Computed values

Calculations on hexagonal Ba₂SrMn₃O₉ (P6₃/mmc) with PBE+U yield a highest spin magnetic moment among all atomic sites of 3.010 μ_B.
With DFT-r2SCAN, we obtain for betaII-lithium iron silicate a highest spin magnetic moment among all atomic sites of 3.590 μ_B.
With revTPSS, we obtain for tetragonal BaMn₂Bi₂ (I4/mmm) (in the unit cell of BaMn₂Sb₂) a highest spin magnetic moment among all atomic sites of 3.729 μ_B. As measured, unstrained BaMn2Bi2 (ThCr2Si2-type, I4/mmm) has an ordered moment of 3.83 μB (single crystal, for Mn, 4 K, single-crystal neutron diffraction).
With DFT-PBE, we obtain for a nanosheet of vanadium(III) chloride (remark: not the ground state) a highest spin magnetic moment among all atomic sites of 1.764 μ_B.
Calculations on cubic La₂FeAlO₆ (Fm3̄m) (pressure: 3 GPa) with DFT-PBE yield a highest spin magnetic moment among all atomic sites of 3.997 μ_B.
With DFT-r2SCAN, we obtain for Na₂NiAlF₇ weberite (shear strain of +3.6% between the [100] and [001] directions) a highest spin magnetic moment among all atomic sites of 1.723 μ_B. When unstrained Na2NiAlF7 (phase not stated) is measured, the ordered moment is 1.1 μB (for Ni, 4.2 K, neutron diffraction).
With DFT-r2SCAN, we obtain for Ca2FeSi2O7 (P-421m) a highest spin magnetic moment among all atomic sites of 3.580 μ_B.
Calculations on tetragonal CoBi₂O₄ (P4₂/mbc) with PBE+U yield a highest spin magnetic moment among all atomic sites of 2.710 μ_B.
With DFT-r2SCAN, we obtain for rhodochrosite (MnCO3) (R-3c) a highest spin magnetic moment among all atomic sites of 4.563 μ_B. When MnCO3 (R-3c) is measured, the ordered moment is 5 μB (calcite, for Mn).
With DFT-PBEsol, we obtain for monoclinic Mg₃MnO₄ (C2/m) ([001] axis strained by +1.5%, remaining dimensions unchanged) a highest spin magnetic moment among all atomic sites of 4.055 μ_B, a ΔE vs. the undeformed cell of 2.048 meV/atom and a tension-positive uniaxial stress of 4.439 GPa.
Calculations on orthorhombic ZrNbTi₂O₈ (C222) with DFT-PBE yield a highest spin magnetic moment among all atomic sites of 0.244 μ_B.
With PBE+U, we obtain for EuAu5Si3 (Cmcm) a highest spin magnetic moment among all atomic sites of 6.740 μ_B.
With DFT-PBEsol, we obtain for orthorhombic iron orthoniobate (Cmmm) (magnetic moments reversed on every other (010) plane) a highest spin magnetic moment among all atomic sites of 3.874 μ_B and an energy relative to the ferromagnetically initialized state of -28.62 meV per Fe atom.
With DFT-PBE, we obtain for trigonal LaGdO₂Se (P3m1) a highest spin magnetic moment among all atomic sites of 6.771 μ_B.
Calculations on orthorhombic VNF (Cmmm) with DFT-HSE06 (remark: not the ground state) yield a highest spin magnetic moment among all atomic sites of 1.272 μ_B.
With PW91, we obtain for a nanosheet of chromium(III) iodide a highest spin magnetic moment among all atomic sites of 2.837 μ_B.
Calculations on orthorhombic Mn₂SeTe (C222) (uniaxially strained by +1% along [001]) with DFT-PBEsol yield a highest spin magnetic moment among all atomic sites of 3.865 μ_B, a ΔE vs. the undeformed cell of 0.157 meV/atom and a tension-positive uniaxial stress of 0.196 GPa.
Calculations on tetragonal Ba₂HgFeS₄ (P4/mmm) (under biaxial strain of -0.5% in the (110) plane) with HSEsol yield a highest spin magnetic moment among all atomic sites of 3.268 μ_B.
With DFT-HSE06, we obtain for W3VSe4Te4 (P3m1) a highest spin magnetic moment among all atomic sites of 1.336 μ_B.
Calculations on FePb2TaO6 (Fm-3m) (on the lattice of ScPb2TaO6) with DFT-PBEsol yield a highest spin magnetic moment among all atomic sites of 4.010 μ_B. In the lab, unstrained FePb2TaO6 (alloy, R3m) shows an ordered moment of 3.08 μB (for Fe, 10 K, neutron powder diffraction).
Calculations on hexagonal Zr₂NiP₂ (P6₃/mmc) with DFT-PBE yield a highest spin magnetic moment among all atomic sites of 0.000 μ_B.
With vdW-DF-C09, we obtain for triclinic H₁₂CuSnN₂O₆ (P1̄) a highest spin magnetic moment among all atomic sites of 0.562 μ_B.
With DFT-r2SCAN, we obtain for KSr2V3O10 (P4/mmm) a highest spin magnetic moment among all atomic sites of 0.000 μ_B.
Calculations on hexagonal Mo₄Mn₉As (P6₃/mmc) with DFT-PBE yield a highest spin magnetic moment among all atomic sites of 2.850 μ_B.
Calculations on orthorhombic NbTi₃O₈ (C222) (under biaxial strain of +1% in the (001) plane) with DFT-PBE yield a highest spin magnetic moment among all atomic sites of 0.122 μ_B, a ΔE vs. the undeformed cell of 1.310 meV/atom and an average in-plane normal stress (+ tensile, − compressive) of 1.834 GPa.
With DFT-r2SCAN, we obtain for orthorhombic CsNiInF₆ (Imma) a highest spin magnetic moment among all atomic sites of 1.760 μ_B.
Calculations on tetragonal VNbO₄ (P4̄m2) with DFT-PBEsol yield a highest spin magnetic moment among all atomic sites of 1.724 μ_B.
Calculations on monoclinic manganese iodide (C2/m) (uniaxially strained by +1.6% along [010]) with DFT-PBE yield a highest spin magnetic moment among all atomic sites of 4.227 μ_B. Measurements on unstrained MnI2 (trigonal, P-3m1) find an ordered moment of 4.6 μB (for Mn, 1.3 K).
Calculations on monoclinic Li₃Co₂VO₆ (C2/m) (uniaxially strained by -3% along [010]) with DFT-PBEsol yield a highest spin magnetic moment among all atomic sites of 1.511 μ_B, a ΔE vs. the undeformed cell of 7.584 meV/atom and a tension-positive uniaxial stress of -9.678 GPa.
Calculations on rhombohedral MgCoO₂ (R3̄m) (pressure: 4 GPa) with DFT-HSE06 yield a highest spin magnetic moment among all atomic sites of 2.618 μ_B.
Calculations on tetragonal Cs₂FeF₄ (I4/mmm) with DFT-r2SCAN yield a highest spin magnetic moment among all atomic sites of 3.680 μ_B.
With DFT-PBE, we obtain for rhombohedral V₂Mn₂Fe₁₁Ge₅ (R3̄m) a highest spin magnetic moment among all atomic sites of 2.730 μ_B.